{"compound": "InSbSeTe2", "space_group": "R3m", "method": "optB88-vdW", "volume [Å³ per atom]": 31.1}
{"compound": "InGa2NAs2", "space_group": "P3m1", "method": "DFT-PBEsol", "volume [Å³ per atom]": 20.8}
{"compound": "SnSSe", "space_group": "P-3m1", "method": "PBE+D3(BJ)", "volume [Å³ per atom]": 24.0}
{"compound": "cesium lanthanum oxide CsLaO2", "space_group": "P63/mmc", "method": "MACE-MPA-0 (machine-learned potential)", "volume [Å³ per atom]": 21.7}
{"compound": "Hf2ZrGeO8", "space_group": "C222", "method": "DFT-PBEsol", "volume [Å³ per atom]": 13.1}
{"compound": "LaAsP2", "space_group": "C2/m", "system": "-3% biaxial strain in the (010) plane", "method": "DFT-PBEsol", "volume [Å³ per atom]": 20.0}
{"compound": "Be12Ti intermetallic", "space_group": "I4/mmm", "method": "DFT-PBE", "volume [Å³ per atom]": 8.5}
{"compound": "Zn4CI4", "space_group": "I4/mmm", "method": "DFT-PBEsol", "volume [Å³ per atom]": 21.7}
{"compound": "barium indium tantalate", "space_group": "P4/mmm", "method": "r2SCAN+rVV10", "volume [Å³ per atom]": 14.3}
{"compound": "La3Ni2 intermetallic", "space_group": "R-3", "method": "BLYP", "volume [Å³ per atom]": 26.8}
{"compound": "rhombohedral antimony selenide", "method": "SevenNet-l3i5+D3(BJ) (machine-learned potential)", "volume [Å³ per atom]": 25.9, "expt.": "Sb2Se3 (Pnma): volume 27.09 Å³/atom (diffraction)"}
{"compound": "lead zirconium titanium oxide Pb3ZrTi2O9", "space_group": "P4mm", "method": "SevenNet-l3i5 (machine-learned potential)", "volume [Å³ per atom]": 14.5}
{"compound": "Cd4SeTe3", "space_group": "R3m", "method": "DFT-PBEsol", "volume [Å³ per atom]": 32.7}
{"compound": "Ge3Si3N8", "space_group": "R3", "method": "PET-OMat-S (machine-learned potential)", "volume [Å³ per atom]": 10.7}
{"compound": "PdPt2Ni intermetallic", "space_group": "Pmmm", "method": "EAM (force field)", "volume [Å³ per atom]": 13.8}
{"compound": "Cd4As2Se", "space_group": "P-6m2", "method": "DFT (LDA)", "volume [Å³ per atom]": 28.2}
{"compound": "HfZrO4", "space_group": "P21/c", "method": "DFT-PBEsol", "volume [Å³ per atom]": 12.5}
{"compound": "Ta2WRu9 intermetallic", "space_group": "P4/mmm", "system": "ε_biax = +1% in the (001) plane", "method": "SevenNet-0 (machine-learned potential)", "volume [Å³ per atom]": 14.9}
{"compound": "RbCuTiN2", "space_group": "P-4m2", "system": "-0.75% uniaxial strain along [001]", "method": "DFT-PBEsol", "volume [Å³ per atom]": 16.2}
{"compound": "Sn4SSe5Te2", "space_group": "P3m1", "method": "PBE+D3(BJ)", "volume [Å³ per atom]": 26.3}
{"compound": "M'-type yttrium tantalate", "system": "ε_biax = -2.25% in the (001) plane", "method": "MACE-MPA-0 (machine-learned potential)", "volume [Å³ per atom]": 12.4, "expt.": "unstrained YTaO4 (P2/c): volume 12.21 Å³/atom (diffraction)"}
{"compound": "awaruite (Ni3Fe)", "method": "DFT (LDA)", "volume [Å³ per atom]": 10.3, "expt.": "volume 11.14 Å³/atom (diffraction)"}
{"compound": "ditungsten nitride", "space_group": "I41/amd", "method": "PET-OMAD-S (machine-learned potential)", "volume [Å³ per atom]": 12.0}
{"compound": "Al4Te2SeS", "space_group": "P3m1", "system": "ε_biax = -1.6% in the (0001) plane", "method": "PBE+D3(BJ)", "volume [Å³ per atom]": 26.0}
{"compound": "Sn2Si3C4Ge", "space_group": "R3m", "system": "ε_biax = -0.5% in the (0001) plane", "method": "DFT (LDA)", "volume [Å³ per atom]": 13.8}
{"compound": "aluminum antimonide", "space_group": "P4/mmm", "method": "DFT (LDA)", "volume [Å³ per atom]": 21.6, "expt.": "AlSb (F-43m): volume 28.86 Å³/atom (diffraction)"}
{"compound": "Ga2AsBi", "space_group": "P3m1", "system": "+1% uniaxial deformation along [1-100]", "method": "DFT-PBE", "volume [Å³ per atom]": 28.6}
{"compound": "potassium lanthanum ruthenium oxide KLaRu2O6", "space_group": "I-42m", "system": "ε_biax = -1.5% in the (001) plane", "method": "DFT-r2SCAN", "volume [Å³ per atom]": 11.9}
{"compound": "lanthanum chromium germanide LaCrGe3", "space_group": "P63/mmc", "method": "SCAN", "remark": "doubtful", "volume [Å³ per atom]": 18.9, "expt.": "volume 19.20 Å³/atom (295 K, diffraction)"}
{"compound": "LaB5P", "space_group": "P4mm", "method": "MACE-MPA-0 (machine-learned potential)", "volume [Å³ per atom]": 11.9}
{"compound": "indium copper oxide InCu3O2", "space_group": "R-3m", "system": "ε_biax = -0.8% in the (0001) plane", "method": "PET-OMAD-S (machine-learned potential)", "volume [Å³ per atom]": 15.2}
{"compound": "wurtzite silicon carbide", "method": "DFT-r2SCAN", "volume [Å³ per atom]": 10.3, "expt.": "volume 10.34 Å³/atom (diffraction)"}